Simulation summary

[DFT-HSE06] ScIn3GaN5 (scandium indium gallium nitride) [R3m], (0001)-plane biaxial strain: -2.25%: minimum optical phonon frequency ω_min at the Γ point (imaginary modes negative) = 50.20 cm⁻¹
[DFT-PBEsol] PbIn2Br2I2 [C2/m], (100)-plane biaxial strain: +0.8%: static relative permittivity = 26.5
[DFT-PBEsol] TlScCdF6 (thallium scandium cadmium fluoride) [P312]: directionally averaged hole effective mass (harmonic mean) = 1.629 m_e, shear modulus (VRH average) = 10.62 GPa, E_VRH = 28.59 GPa, C11 = 66.93 GPa, C12 = 43.98 GPa
[DFT-PBEsol] intermetallic W5Al [P4/mmm]: average volume per atom = 15.5 Å^3/atom
[MVS] Mo5Ge2Si3 [P4/mmm]: density of states N(E) averaged over approximately EF ± 0.2 eV = 0.954 states/eV per atom
[PET-MAD-S 1.6 (machine-learned potential)] Cd2Pb2SSe3 [Pm], strained +3.6% in shear between [001] and [010]: E_strain = 2.026 meV atom⁻¹, shear stress σs = 0.723 GPa
[DFT-PBEsol] Na4GaI5 (sodium gallium iodide) [I4/m]: B0 = 18 GPa
[r²SCAN+D3(BJ)] CaS3 [P-421m]: directionally averaged hole effective mass (harmonic mean) = 1.323 m_e, max. Γ phonon freq. (computed cell) = 469.4 cm⁻¹
[HSE06+D3(BJ)] 2H-NbS2 [P63/mmc]: average volume per atom = 17.7 Å^3/atom
[DFT-PBEsol] AgAu5TaNbS8 [P-4m2]: electron effective mass = 0.26 m_e
[DFT-HSE06] Zn2CaPCl3 [Pm], in the unit cell of CaZn2PBr3: calculated band gap = 3.00 eV
[DFT-HSE06] intermetallic Ti4PtAg [P4/mmm]: average volume per atom = 16.6 Å^3/atom
[DFT-r2SCAN] intermetallic MgYAu2Hg2 [P-3m1], in the unit cell of MgYAu2Zn2: mean NN distance = 2.729 angstrom, average nearest-neighbor distance at the 10-coordinate Hg site = 2.939 angstrom
[MS0] epsilon1-Cu3Ge, (001)-plane biaxial strain: -0.75%: density of states N(E) averaged over approximately EF ± 0.2 eV = 0.273 states/eV per atom
[PBE0] AuNa4IBrCl [P2/m], uniaxially strained by +1.6% along [001]: calculated band gap = 3.48 eV
[MACE-MPA-0 (machine-learned potential)] CaGa2TiO6 (calcium gallium titanium oxide) [R3]: minimum optical phonon frequency ω_min at the Γ point (imaginary modes negative) = 128.9 cm⁻¹
[DFT-PBEsol] pyrochlore Sc2Si2O7 [Fd-3m], pressure: 2 GPa (remark: doubtful: two programs disagree under PBEsol): minimum optical phonon frequency ω_min at the Γ point (imaginary modes negative) = 14.47 cm⁻¹
[DFT-PBEsol] Ga4SnSb2Te [I-42m]: shear modulus (VRH average) = 27.10 GPa, E_VRH = 68.17 GPa, C11 = 71.97 GPa, C12 = 35.23 GPa, C13 = 33.89 GPa, C33 = 72.29 GPa
[PET-OMAD-S (machine-learned potential)] SrBr2 (strontium bromide) [Fm-3m], in the unit cell of BaBr2: minimum optical phonon frequency ω_min at the Γ point (imaginary modes negative) = 66.16 cm⁻¹
[DFT-PBEsol] CaRhNiSi2 [I-4m2], +2.4% uniaxial strain along [110] (remark: without LO-TO splitting): highest phonon wavenumber at q = 0 (without LO–TO splitting) = 386 cm⁻¹
[optB88-vdW] Zr6AlGa2C3 [C2/m]: density of states N(E) averaged over approximately EF ± 0.4 eV = 0.408 states/eV per atom
[DFT-HSE06] MgZnO2 [Cmmm], +1.5% biaxial strain in the (001) plane, other dimensions held: calculated lowest direct band-gap energy E_dir = 3.715 eV; vs observed: MgZnO2 (alloy, P63mc): band gap 4.5 eV (film)
[DFT-r2SCAN] CaCuMgSi2 [I-4m2]: volumetric mass density = 3.327 g/cm³, mean NN distance = 2.589 angstrom, unit-cell parameter a = 4.135 angstrom, lattice constant c = 10.75 angstrom, average nearest-neighbor distance at the 8-coordinate Cu site = 2.745 angstrom
[DFT-r2SCAN] MgTe2 (magnesium telluride) [Pnnm]: minimum optical phonon frequency ω_min at the Γ point (imaginary modes negative) = 39.72 cm⁻¹, isotropic average of the lattice thermal conductivity tensor at 300 K = 4.001 W/mK, κl,avg (300 K, no isotope scattering) = 4.149 W/mK
[PET-OMat-S (machine-learned potential)] LiCa2AgBr6 [R3], +4.5% uniaxial strain along [1-100] (remark: without LO-TO splitting): highest phonon wavenumber at q = 0 (without LO–TO splitting) = 219 cm⁻¹
[DFT-PBEsol] CuAlI4 (copper aluminum iodide) [I-4]: calculated band gap = 2.53 eV
[PET-OMat-S (machine-learned potential)] Na6K3As2P [Immm], (010)-plane biaxial strain: +3%: average volume per atom = 26.2 Å^3/atom
[B3LYP] 4H-SnS2 [P63mc], strained +1.8% in shear between [0001] and [1-100]: calculated band gap = 2.68 eV; vs observed: unstrained SnS2 (4-layer polytype, P63mc): band gap 2.22 eV (optical absorption)
[DFT-HSE06] AlGa4PAs4 [R3m], (0001)-plane biaxial strain: -1.5%: calculated band gap = 1.71 eV
[DFT-PBEsol] intermetallic Pt2Ni2CuRu3 [Fmmm], (001)-plane biaxial strain: -2%: density of states N(E) averaged over approximately EF ± 0.2 eV = 1.429 states/eV per atom, E_strain = 11.06 meV atom⁻¹, half-trace of the in-plane stress tensor (compression negative) = -7.358 GPa
[DFT-HSE06] Y3LuO6 [P3m1], on the lattice of La3LuO6: calculated lowest direct band-gap energy E_dir = 4.962 eV
[DFT (LDA)] ZnMoN2 (zinc molybdenum nitride) [P63mc] (remark: doubtful: it includes the strain energy of another functional's geometry): formation energy from the elements = -0.66 eV atom⁻¹